| Compound | Space group | System | experiment | Method | Remark | Computed Eg [eV] |
|---|---|---|---|---|---|---|
| Cd3 S4 Se4 Zn5 | P3m1, #156 | at 6 GPa | - | DFT-LDA | - | 0.87 |
| Al7 N2 P5 | I-4m2, #119 | - | - | r2SCAN meta-GGA | - | 1.40 |
| In2 Ni5 | Cccm, #66 | under biaxial strain of +3% in the (001) plane, other dimensions fixed | - | HSE06 hybrid DFT | - | 0.00 |
| H2 O2 U1 | R-3m, #166 | - | - | DD-RSH-CAM | - | 5.43 |
| Au1 Co1 Ti2 | P4/mmm, #123 | - | - | HSE06 hybrid DFT | - | 0.00 |
| scheelite-type barium tungstate | I41/a, #88 | +2% equibiaxial strain in (100) | - | HSE06 hybrid DFT | - | 6.31 |
| Au1 H2 Na1 S2 | Pm, #6 | - | - | PBE0 | - | 2.85 |
| Hf2PdN | Cmcm | +1% uniaxial strain along [100] | - | HSE12s | - | 0.00 |
| Al3 Cu2 Pt1 Sc3 | P-62m, #189 | - | - | MS-B86bl | - | 0.00 |
| iron distannide | Fddd, #70 | - | - | SCAN+rVV10 | - | 0.00 |
| Mg4 O8 Si1 Sn1 | P3m1, #156 | +1% [1-100] uniaxial strain | - | HSE06 hybrid DFT | - | 4.78 |
| Mg1 S4 Te2 Zn5 | R3, #146 | - | - | WC | - | 1.32 |
| Pb1 S7 Se1 Zn7 | P3m1, #156 | - | - | B3PW91 | - | 1.56 |
| NaBi2NbSe6 | C2/m | - | - | HSE06 hybrid DFT | - | 0.64 |
| NbSe2 | I41/a | - | NbSe2 (trigonal prismatic polymorph): band gap = 0 eV (a metal, no gap) | B1WC | doubtful | 0.54 |
| BaIn2O4 | R-3m | +5.4% shear strain between [1-100] and [11-20] | unstrained BaIn2O4 (monoclinic, P21/c): band gap = 2.8 eV (powder, diffuse reflectance) | rev-vdW-DF2 | - | 0.95 |
| Cd2 Mg1 Te3 | Cm, #8 | Imm2-ordered | - | r2SCAN meta-GGA | - | 1.74 |
| Br1 Fe1 O2 | C2/m, #12 | at the lattice parameters of FeO2I | - | r2SCAN meta-GGA | - | 0.00 |
| Sr2BiAsO2Te3 | Cm | - | - | HSE12s | - | 1.10 |
| ramsdellite TiO2 | Pnma | +3% uniaxial strain along [010] | TiO2 (TiO2(B)): band gap = 3.0 eV (n-type) | r2SCAN meta-GGA | - | 2.84 |
| C1 Mn2 Zn1 | R-3m, #166 | - | - | DFT (PBEsol) | - | 0.00 |
| vanadium-gallium | P63/mmc, #194 | - | V3Ga (β, Cr3Si type, Pm-3n): band gap = 0 eV (a metal, no gap) | HISS | - | 0.00 |
| Al2 As2 In3 P3 | R3m, #160 | at 4 GPa | - | HSE06 hybrid DFT | - | 1.57 |
| C6H6N4O2 | P-1, #2 | +2% equibiaxial strain in (100) | - | HSE06+D3(BJ) | - | 3.86 |